Simulation summary

compound, space group, system, theory, remark, result, experiment
hexagonal BaLu2Zr, "P-6m2, No. 187", -, rSCAN, doubtful: it includes the strain energy of another functional's geometry, formation energy from the elements 0.3 eV atom⁻¹, -
tetragonal Na4AsBr, "I4/mmm, No. 139", "biaxial ε∥ = -1%, (001) plane", DFT-PBE, doubtful, min. optical phonon freq. at Γ (imag. as negative) -37.47 cm^-1, -
CsCl-type MnV, -, -, CHGNet 0.3.0 (machine-learned potential), -, volume per atom 12 Å³ per atom, volume = 12.19 Å³/atom (diffraction)
MoP, I41md, -, DFT-r2SCAN, -, volume per atom 14 Å³ per atom, MoP (P-6m2): volume = 14.35 Å³/atom (diffraction)
TiSiO4, C2, -, optB88-vdW, doubtful, harmonic average of the effective mass of holes over crystal directions 2.101 m_e, -
normal spinel cobalt gallate, -, uniaxial strain ∥ [110]: +1%, DFT-PBE, -, density 5.759 g/cc; mean nearest-neighbour (NN) spacing 2.001 Å; d_min(Co–first shell) 1.991 Å; longest Co–X distance (X = first-shell neighbor) 1.998 Å; average lateral strain -0.306 %, -
monoclinic ordered Ge0.5Si0.5O2, "C2, No. 5", uniaxial strain ∥ [001]: -0.5%, DFT-PBEsol, -, theoretical Eg 4.1 eV, -
Zn2InGaO5, P63/mmc, "+4.5% biaxial strain in the (0001) plane, other dimensions held", DFT-PBE, -, mean nearest-neighbour (NN) spacing 2.048 Å; d_min(Zn–first shell) 2.036 Å; longest Zn–X distance (X = first-shell neighbor) 2.102 Å, -
orthorhombic ordered Hf0.75Ti0.25O2, "Cmmm, No. 65", same cell size and shape as Hf3ZrO8, SCAN, -, theoretical lowest direct bandgap 1.972 eV, -
ordered GaSe0.5S0.5, -, "freestanding sheet, +1% uniaxial strain along the shortest lattice vector", DFT-HSE06, doubtful, EA 3.6 eV, -
MgZnO2, Cm, -3% biaxial strain in the (001) plane, PET-OMat-S+D3(BJ) (machine-learned potential), -, E(ε) − E(0) 12.63 meV/atom; mean in-plane stress σ∥ (positive = tensile) -5.702 GPa, -
MoSeTe, -, freestanding sheet, DFT (LDA), -, harmonic average of the effective mass of holes over crystal directions 0.819 m_e, -
orthorhombic ordered Sn0.5Ge0.5O2, "Cmmm, No. 65", "uniaxial ε_[010] = +2.4%, ε⊥ = 0", HSE06@PBE, -, theoretical lowest direct bandgap 2.613 eV, -
InI (indium(I) iodide), -, "freestanding sheet, +1% in-plane uniaxial strain perpendicular to the shortest lattice vector, other dimensions fixed", DFT-PBE, doubtful, harmonic average of the effective mass of holes over crystal directions 0.285 m_e, -
trigonal CoI2 (cobalt(II) iodide), "P-3m1, No. 164", at a pressure of 0.5 GPa, DFT (LDA), -, volume per atom 24 Å³ per atom, -
orthorhombic Ti2W5, "Fmmm, No. 69", uniaxial strain ∥ [001]: +1.5%, DFT-PBE, -, theoretical Eg 0.0 eV, -